Computed values

[GGA-PBEsol] indium(I) chloride (space group P6_3/mmc): calculated bandgap = 2.25 eV
[HSE] ZrTi2O6 (space group Cm), at 5 GPa: calculated bandgap = 4.78 eV
[GGA-PBEsol] ordered Sn0.25Si0.75 (space group Pmmn), biaxially strained by -1.5% in the (010) plane (remark: doubtful: the gap is so narrow that the bands may be crossed or inverted): calculated bandgap = 0.08 eV
[HSE06+D3(BJ)] ordered AuBr0.5I0.5 (space group P-42_1m), -0.5% [110] uniaxial strain: calculated bandgap = 2.65 eV
[HSE] L10 NiFe (space group P4/mmm), +1.5% uniaxial strain along [100]: calculated bandgap = 0.00 eV
[revTPSS] zirconium carbosulfide MAX phase, biaxially strained by -3% in the (10-10) plane: calculated bandgap = 0.00 eV [experimental value: unstrained Zr2CS (211 MAX phase, hexagonal, P63/mmc): band gap 0 eV (metallic, no gap)]
[HSE12] Bi2Ba4O (space group I4mm), at the lattice parameters of Sr4Bi2O: calculated bandgap = 0.94 eV
[evGW0@r2SCAN] BiMgCaBr (space group R-3m): calculated bandgap = 2.30 eV
[HSE] ordered Mg0.25Cd0.5Hg0.25Se (space group I-42m): calculated bandgap = 1.59 eV
[HSE] FeMn3Hf2 (space group R-3m), -1% [0001] uniaxial strain: calculated bandgap = 0.00 eV
[OFR2] SrNiGeN (space group P4/nmm): calculated bandgap = 0.00 eV
[N12] ordered Zn0.25Cd0.75Se0.25Te0.75 (space group R3m): calculated bandgap = 0.23 eV